We ran r2SCAN+rVV10 on CaIn2Bi intermetallic (P4mm, #99) and found that its atomic volume is 28.1 Å³ per atom.
We ran r2SCAN+rVV10 on La3SnN (Pm-3m) and found that its atomic volume is 26.4 Å³ per atom.
We ran r2SCAN on Ta2Nb2AuC3 (P63/mmc) and found that its atomic volume is 13.0 Å³ per atom.
We ran r2SCAN on γ-brass Au5Cd8 and found that its atomic volume is 19.2 Å³ per atom.
We ran r2SCAN on ScCoRu intermetallic (Imma, #74) and found that its atomic volume is 15.1 Å³ per atom.
We ran r2SCAN+rVV10 on the yttrium zirconium oxide Y2ZrO5 (C2/c, #15) and found that its atomic volume is 13.6 Å³ per atom.
When La3Ga3Al intermetallic (C2/m, #12) is calculated with r2SCAN+rVV10, the atomic volume is 25.7 Å³ per atom.
We ran r2SCAN+U on PdCrSbO6 (P4_2nm, #102) and found that its atomic volume is 10.7 Å³ per atom.
When In4SbS8 (Cm, #8) is calculated with PBEsol, the atomic volume is 24.6 Å³ per atom.
We ran r2SCAN on Sr2La2MgZr3O12 (P1, #1) and found that its atomic volume is 13.6 Å³ per atom.
We ran r2SCAN on Hf2CoAl8 (P4/mmm) and found that its atomic volume is 16.1 Å³ per atom.
When the hafnium rhodium boride HfRh3B (Pm-3m, #221) is calculated with r2SCAN, the atomic volume is 13.8 Å³ per atom.
In experiments on Na3P (P63/mmc), the volume is 23.32 Å³/atom (165 K, diffraction). When hexagonal sodium phosphide is calculated with r2SCAN, the atomic volume is 23.1 Å³ per atom.
We ran HSE06 on aluminium niobate (P2/c, #13) and found that its atomic volume is 10.0 Å³ per atom.
We ran r2SCAN on barium yttrium oxide (Pnma, #62) and found that its atomic volume is 15.6 Å³ per atom.
When CuIn2AsTe2 (Imm2, #44) is calculated with r2SCAN+rVV10, the atomic volume is 29.4 Å³ per atom.
When LaCr2Si2C (P4/mmm) is calculated with r2SCAN, the atomic volume is 15.0 Å³ per atom.
When ZrTe4 (P4/mcc) is calculated with HSE06, the atomic volume is 31.8 Å³ per atom.
As measured, AgP2 (P21/c) has a volume of 18.76 Å³/atom (diffraction). We ran r2SCAN on AgP2 (P21/c) and found that its atomic volume is 18.9 Å³ per atom.
When K2ZrO3 (Pnma) is measured, the volume is 18.20 Å³/atom (diffraction). We ran r2SCAN on potassium zirconate (Pnma, #62) and found that its atomic volume is 17.8 Å³ per atom.
When the rubidium terbium zinc telluride RbTbZnTe3 (Cmcm, #63) is calculated with r2SCAN+rVV10, the atomic volume is 33.9 Å³ per atom.
We ran r2SCAN+rVV10 on the bismuth magnesium selenide Bi2MgSe4 (R-3m, #166) and found that its atomic volume is 26.7 Å³ per atom.
When TcP3 (Pnma) is calculated with r2SCAN, the atomic volume is 15.4 Å³ per atom.
When the manganese gallium germanide Mn2GaGe (I4mm, #107) is calculated with r2SCAN, the atomic volume is 15.7 Å³ per atom.